Computed values

[r2SCAN+D3(BJ)] BaMo₂O₄ [Cmcm]: volume = 12.4 Å³ per atom
[DFT-PBEsol] CaAuAs [P-6m2], ε_[1-100] = +1.5%, uniaxial: volume = 22.3 Å³ per atom
[DFT-HSE06] CaY2Ag2Au [I4mm]: volume = 24.4 Å³ per atom
[PET-MAD-S 1.6 (machine-learned potential)] NaCl: volume = 22.0 Å³ per atom [measured: volume = 22.42 Å³/atom (295 K, diffraction)]
[DFT-r2SCAN] ZrAuAg [I4mm]: volume = 18.8 Å³ per atom
[DFT-r2SCAN] BaLaCu₂Sn₂ [P-3m1]: volume = 27.3 Å³ per atom
[TM] Ca₂ZnSnN [P4/mmm]: volume = 20.2 Å³ per atom
[B3LYP] stannite Cu₂ZnSiTe₄ [I-42m], ε_[110] = +0.75%, uniaxial: volume = 28.5 Å³ per atom
[DFT-PBEsol] ordered SnS₀.₅Se₀.₂₅Te₀.₂₅ [Cm]: volume = 26.1 Å³ per atom
[HSEsol] Ti₂Ir₂Rh₃Pt [Fmmm]: volume = 13.7 Å³ per atom
[PET-OMAD-S (machine-learned potential)] YInSe₃ [P2₁/m]: volume = 28.5 Å³ per atom
[rVV10] TeAsCl [P6₃mc], ε_[1-100] = +2.4%, uniaxial: volume = 27.9 Å³ per atom
[SOGGA11] V5Cu [Cmmm]: volume = 14.1 Å³ per atom
[r2SCAN+D3(BJ)-ATM] Li₂TiTeO₆ [R3]: volume = 10.5 Å³ per atom
[DFT-PBEsol] VHfCN [I-4m2]: volume = 10.4 Å³ per atom
[DFT-PBEsol] Pd₂AuSn₂ [C2/m]: volume = 19.4 Å³ per atom